First-principles data

Q: What does DFT (PBE) give for Ge5Si2C3 in R3m?
A: The volume is 15.5 Å^3/atom.

Q: What does DFT (LDA) give for monoclinic Ge4SSe3 in Pm (+2% isotropic strain within the (001) plane)?
A: The volume is 21.8 Å^3/atom.

Q: What does PET-OMAD-S+D3(BJ) (machine-learned potential) give for rhombohedral In2Ga5P7 in R3m (+1.5% uniaxial strain parallel to [1-100])?
A: The volume is 21.1 Å^3/atom.

Task: estimate the PET-OMat-S (machine-learned potential) result for GeSiCSn in Cm.
Answer: volume 19.4 Å^3/atom

Task: estimate the SevenNet-0 (machine-learned potential) result for RuZrMo4N6 in P3m1 (+2% uniaxial strain along [1-100]).
Answer: volume 10.6 Å^3/atom

Q: What does CHGNet 0.3.0 (machine-learned potential) give for CeTe in Fm-3m (+0.75% biaxial strain in the (001) plane)?
A: The volume is 32.5 Å^3/atom.
Experiment gives unstrained CeTe (Fm-3m) a volume of 31.95 Å³/atom (diffraction).

Q: What does SevenNet-l3i5 (machine-learned potential) give for monoclinic Pt4GeSi3 in Pm?
A: The volume is 15.9 Å^3/atom.

Q: What does DFT (PBE) give for rhombohedral Ni3PSn2Cl in R3m (-1% uniaxial strain parallel to [11-20])?
A: The volume is 16.9 Å^3/atom.